{"compound": "Cu1 O1 Zn3", "space_group": "Pm-3m", "system": "on the lattice of Ni3CuO", "method": "PBEsol+SOC", "D(E) averaged from about 0.2 eV below to about 0.2 eV above EF [states/eV per atom]": 0.230}
{"compound": "Ag4 Cu1 Pd5", "space_group": "P4/mmm", "system": "on the lattice of Pd5CuIn4", "method": "DFT-PBEsol", "remark": "doubtful", "D(E) averaged from about 0.2 eV below to about 0.2 eV above EF [states/eV per atom]": 0.684}
{"compound": "In4 Se4 Sn1", "space_group": "Pa-3", "observed": "band gap 1.6 eV (powder, diffuse reflectance UV-visible spectroscopy)", "method": "HSEsol", "calculated lowest direct band-gap energy E_dir [eV]": 1.519, "hole eff. mass (directional harmonic avg.) [m₀]": 0.355}
{"compound": "hexalithium uranate", "space_group": "R-3m", "system": "+3% biaxial strain in the (0001) plane", "method": "DSH", "calculated energy band gap [eV]": 6.46}
{"compound": "Hf1 In2 Rh4 Si1", "space_group": "P4/mmm", "system": "+1% biaxial strain in the (001) plane", "method": "DFT-r2SCAN", "D(E) averaged from about 0.2 eV below to about 0.2 eV above EF [states/eV per atom]": 0.499, "energy relative to the unstrained structure [meV/atom]": 1.756, "avg. in-plane stress (+ = tension) [GPa]": 1.811}
{"compound": "bismuthinite (Bi2S3)", "space_group": "Pnma", "system": "-1% uniaxial strain along [001]", "observed": "unstrained Bi2S3 (orthorhombic, Pnma): band gap 1.3 eV", "method": "M06", "calculated energy band gap [eV]": 2.81}
{"compound": "Fe1 In1 Y1", "space_group": "C2/m", "method": "DFT-PBEsol", "a [Å]": 12.91, "lattice constant b [Å]": 3.809, "lattice constant c [Å]": 5.102, "density [g/cc]": 7.060, "mean nearest-neighbor separation [Å]": 2.508, "angle between the a and c axes of the conventional cell [°]": 103.3}
{"compound": "Mo1 Nb1 Re1 Se8 W1", "space_group": "Pmm2", "system": "+1.5% biaxial strain in the (010) plane, other dimensions held", "method": "GFN1-xTB (tight binding)", "calculated energy band gap [eV]": 0.00}
{"compound": "Cu6Si", "space_group": "P4/mmm", "method": "DFT-r2SCAN", "calculated energy band gap [eV]": 0.00}
{"compound": "Hf6 N1 O1", "space_group": "R-3", "method": "DFT-HSE06", "volume per atom [Å³/atom]": 17.4}
{"compound": "Ag1 Ni2 Sn1", "space_group": "Amm2", "method": "DFT-HSE06", "calculated energy band gap [eV]": 0.00}
{"compound": "Co4 Ge2 Ni1", "space_group": "R-3m", "system": "+0.75% biaxial strain in the (0001) plane", "method": "DFT-PBEsol", "D(E) averaged from about 0.2 eV below to about 0.2 eV above EF [states/eV per atom]": 1.048, "spin polarization P close to the Fermi level [%]": -31.71, "maximum spin magnetic moment on a single atom [μB]": 0.596, "energy relative to the unstrained structure [meV/atom]": 1.769, "avg. in-plane stress (+ = tension) [GPa]": 3.159}